Calculated properties

Crystal & Space group & System & Method & Remark & Result & lab value \\
\hline
monoclinic ordered Zr0.5Ti0.5N & C2/m & - & SevenNet-0 (machine-learned potential) & - & cell volume per atom 11.0 Å3/atom & - \\
ZrHf4Co & P4/mmm & +2.4% uniaxial strain along [001] & r²SCAN & - & a-axis length 3.146 Å; cell parameter along the c axis 12.24 Å; density ρ 11.84 g cm⁻³; avg. NN distance r_NN 2.920 Å; distance from zirconium to the closest atom in its first coordination shell 3.146 Å; maximum first-shell bond length around zirconium 3.267 Å & - \\
Fe3Co3Pt2 & P4mm & - & MACE-MPA-0 (machine-learned potential) & without LO-TO splitting & highest phonon wavenumber at q = 0 (without LO–TO splitting) 241 1/cm & - \\
MgZnO2 & P3m1 & +3% uniaxial strain along [11-20], other dimensions held & LDA+U & doubtful & m_h* (harmonic average over directions) 0.832 m_e & - \\
tetragonal Al3 Ir2 Ta1 & P4/mmm & - & PET-OMat-S (machine-learned potential) & - & cell volume per atom 14.8 Å3/atom & - \\
rhombohedral Cd1 Cr2 O6 V1 & R3 & - & SevenNet-0 (machine-learned potential) & - & lowest Γ-point phonon frequency excluding acoustic modes (imaginary reported as negative) 88.56 1/cm & - \\
tetragonal Cs3 F6 In1 & I4/mmm & - & HLE17 & - & computed E_g^dir 6.896 eV & - \\
spinel CdGa2O4 & Fd-3m & at 4 GPa & HSE & - & computed band gap 3.51 eV & CdGa2O4 (Fd-3m) at ambient pressure: band gap = 3.5 eV (powder, diffuse reflectance) \\
TaNbN2 & Cm & at 6 GPa & GGA-PBEsol & - & computed band gap 0.00 eV & - \\
SeO2 & P212121 & - & MGGAC & - & m_h* (harmonic average over directions) 5.793 m_e & - \\
orthorhombic Ag1 Cu3 Te4 Ti1 & I222 & (001)-plane biaxial strain: -2.4% & r²SCAN & - & energy difference ΔE with respect to the unstrained lattice 7.022 meV/atom; average in-plane normal stress (+ tensile, − compressive) -1.839 GPa & - \\
Ge & Im-3m & - & AM05 & - & density of states within about 0.2 eV of the Fermi energy 0.494 states/eV per atom; Fermi velocity averaged over the Fermi surface 15.78 10⁵ m/s & - \\
orthorhombic Lu1 N4 O2 Ta2 Y1 & Fmm2 & - & LC-ωPBE & - & computed E_g^dir 6.610 eV; median optical transition energy 11.33 eV & - \\
tetragonal Co1 Hf2 & I4/mcm & - & SevenNet-0 (machine-learned potential) & - & polycrystalline shear modulus in the Voigt-Reuss-Hill approximation 10.36 GPa; Hill-averaged Young's modulus 30.18 GPa; single-crystal elastic constant C11 147.1 GPa; single-crystal elastic constant C12 123.8 GPa; single-crystal elastic constant C13 104.1 GPa; single-crystal elastic constant C33 118.3 GPa & - \\
orthorhombic Ag1 Au1 Br6 K8 & Immm & - & r²SCAN & - & cell volume per atom 36.8 Å3/atom & - \\
monoclinic Ag2 Ge1 Pb1 S3 Se1 & P21 & - & GGA-PBEsol & - & formation energy from the elements -0.29 eV atom⁻¹ & - \\
monoclinic ordered GaSb0.25As0.75 & Cm & +3% [001] uniaxial strain & MACE-MPA-0 (machine-learned potential) & - & cell volume per atom 25.6 Å3/atom & - \\
ScZr2In3 & Cmmm & - & PET-MAD-S 1.6 (machine-learned potential) & - & formation energy from the elements -0.45 eV atom⁻¹ & - \\
hexagonal Cu1 Si1 Ta1 & P63/mmc & lattice fixed to that of HfCuSi & GGA-PBEsol & - & computed band gap 0.00 eV & - \\
trigonal Pt2 Re1 S1 Se5 & P3m1 & - & BEEF-vdW & doubtful: it relaxed to a cell whose proportions differ from the given one's by over 8% & cell volume per atom 23.0 Å3/atom & - \\
orthorhombic ordered Na0.75Li0.25Se & Amm2 & - & HSE & - & computed E_g^dir 2.412 eV & - \\
orthorhombic Ag3 Br1 I2 & Imm2 & - & LDA & - & formation energy from the elements -0.41 eV atom⁻¹ & - \\
NbAl3 & Pmm2 & - & WC & - & computed band gap 0.00 eV & NbAl3 (phase not stated): band gap = 0 eV (metallic, no gap) \\
trigonal Ag1 Al1 Ba1 F6 & P312 & - & AM05 & - & average electron effective mass 0.62 m_e & - \\
Rh3GaC & Pm-3m & - & GGA-PBEsol & - & polycrystalline shear modulus in the Voigt-Reuss-Hill approximation 85.75 GPa; Hill-averaged Young's modulus 230.7 GPa; single-crystal elastic constant C11 412.2 GPa; single-crystal elastic constant C12 166.1 GPa; single-crystal elastic constant C44 67.11 GPa; ν (Hill average) 0.345 & - \\
parawollastonite-type cadmium metasilicate & - & +2% [010] uniaxial strain & r²SCAN & without LO-TO splitting & highest phonon wavenumber at q = 0 (without LO–TO splitting) 1106 1/cm & - \\
orthorhombic Ag2 Al8 Ni2 Ru1 W3 & Fmmm & - & r²SCAN & - & Debye temperature (elastic) 396.9 K & - \\
tetragonal Cu2 Pt9 Ti1 & I4/mmm & I4/mmm atomic arrangement with 67% mixed pairs & r²SCAN & - & formation energy from the elements -0.40 eV atom⁻¹ & - \\
MnRuSi & Cm & on the lattice of MnFeSi & PBEsol+DMFT & - & computed band gap 0.00 eV & - \\
tetragonal beryllium oxide & P42/mnm & -3% [100] uniaxial strain & r²SCAN & - & energy difference ΔE with respect to the unstrained lattice 5.908 meV/atom; axial stress under uniaxial loading (tensile positive) -8.314 GPa & - \\
Sn2Cd2SeTe3 & I4/mmm & - & LDA & - & computed band gap 0.00 eV & - \\
triclinic C20H14N4 & P-1 & - & r2SCAN+D3(BJ) & doubtful & average electron effective mass 2.62 m_e & - \\